DFT results

Task: estimate the BLYP+D3(BJ) result for BN (space group F-43m) (+0.5% biaxial strain in the (111) plane).
Answer: atomic volume 6.1 Å³/atom
Experiment gives unstrained BN (F-43m) a volume of 5.91 Å³/atom (diffraction).

Task: estimate the r2SCAN+rVV10 result for lead monoxide (PbO) (space group Pnma) ((100) biaxial strain, ε = -2%).
Answer: atomic volume 18.3 Å³/atom
Experimentally, unstrained PbO (P4/nmm) has a volume of 19.63 Å³/atom (78 K, diffraction).

Q: What does hybrid DFT (HSE06) give for Cu2ZnBr4 (space group P-42m) (external pressure of 1.5 GPa)?
A: The atomic volume is 24.9 Å³/atom.

Task: estimate the optB88-vdW result for gallium tantalate (GaTaO4) (space group Cmmm) (+2% [010] uniaxial strain).
Answer: atomic volume 11.3 Å³/atom

Task: estimate the DFT (LDA) result for antiperovskite Ca3SnO.
Answer: atomic volume 20.8 Å³/atom
When it is measured, the volume is 22.59 Å³/atom (diffraction).

Task: estimate the DFT-PBEsol result for TiNbGaC (space group P-3m1).
Answer: atomic volume 13.8 Å³/atom

Q: What does HSEsol give for Sc2HfIr2 (space group P-3m1)?
A: The atomic volume is 19.3 Å³/atom.

Task: estimate the rev-vdW-DF2 result for Ag3HF2 (space group P-3m1).
Answer: atomic volume 13.1 Å³/atom

Q: What does PET-OMAD-S (machine-learned potential) give for LaAgCdP2 (space group P3m1)?
A: The atomic volume is 21.5 Å³/atom.

Q: What does DFT (r2SCAN) give for Ta3NbRh4In2 (space group Amm2) ((010) biaxial strain, ε = +0.8%)?
A: The atomic volume is 17.0 Å³/atom.

Task: estimate the DFT (r2SCAN) result for CaAu2Sn2 (space group P21/m).
Answer: atomic volume 24.5 Å³/atom

Task: estimate the rVV10 result for H2SeCl (space group P1) (external pressure of 2 GPa).
Answer: atomic volume 16.7 Å³/atom

Task: estimate the r2SCAN+SOC result for YHfP2 (space group R-3m).
Answer: atomic volume 20.0 Å³/atom

Task: estimate the PET-OMat-S+D3(BJ) (machine-learned potential) result for MgZnGeS4 (space group I-4) (+2.4% [110] uniaxial strain).
Answer: atomic volume 21.3 Å³/atom

Task: estimate the HISS result for KGaTe2 (space group I-42d).
Answer: atomic volume 36.3 Å³/atom

Task: estimate the DFT (r2SCAN) result for InAl3BSb5 (space group R3m).
Answer: atomic volume 28.4 Å³/atom

Q: What does optB86b-vdW give for lanthanum triiodide (LaI3) (space group Cmcm)?
A: The atomic volume is 38.5 Å³/atom.

Task: estimate the PET-OMat-S (machine-learned potential) result for magnesium nitride chloride (Mg2NCl) (space group P63/mmc).
Answer: atomic volume 14.3 Å³/atom

Q: What does WC give for CaZnSe2 (space group R-3m)?
A: The atomic volume is 22.0 Å³/atom.

Q: What does HISS give for ordered Sn0.25Ge0.375Si0.375 (space group Amm2)?
A: The atomic volume is 24.1 Å³/atom.

Q: What does hybrid DFT (HSE06) give for Ge4Si3C (space group P3m1)?
A: The atomic volume is 19.0 Å³/atom.

Task: estimate the DFT-PBEsol result for Be2Pb2P3Sb (space group C2).
Answer: atomic volume 22.3 Å³/atom

Q: What does N12 give for CdMg7S5Se3 (space group P3m1)?
A: The atomic volume is 23.6 Å³/atom.

Task: estimate the r2SCAN+D3(BJ)+SOC result for LaZrCu2Ga2 (space group P-6m2).
Answer: atomic volume 19.0 Å³/atom

Q: What does HISS give for Sc2Al3Ge (space group R-3m)?
A: The atomic volume is 17.5 Å³/atom.

Q: What does mBEEF give for NbVC (space group P4/nmm)?
A: The atomic volume is 12.0 Å³/atom.

Q: What does hybrid DFT (HSE06) give for silicon dioxide (SiO2) (space group I-42d) (+2% [110] uniaxial strain)?
A: The atomic volume is 15.8 Å³/atom.
Experiment gives unstrained SiO2 (P3221) a volume of 12.56 Å³/atom (298 K, diffraction).

Task: estimate the SOGGA11 result for IrPdCuAl (space group F-43m).
Answer: atomic volume 13.8 Å³/atom

Q: What does PET-OMAD-S (machine-learned potential) give for α-gallium trifluoride?
A: The atomic volume is 11.8 Å³/atom.
Experiment gives GaF3 (R-3c) a volume of 11.77 Å³/atom (293 K, diffraction).

Q: What does MACE-MPA-0 (machine-learned potential) give for Ta2W (space group I4/mmm)?
A: The atomic volume is 17.4 Å³/atom.

Q: What does PET-OMat-S+D3(BJ) (machine-learned potential) give for wurtzite magnesium selenide?
A: The atomic volume is 25.9 Å³/atom.

Task: estimate the PET-OMat-S (machine-learned potential) result for TiFeIrIn (space group F-43m).
Answer: atomic volume 15.1 Å³/atom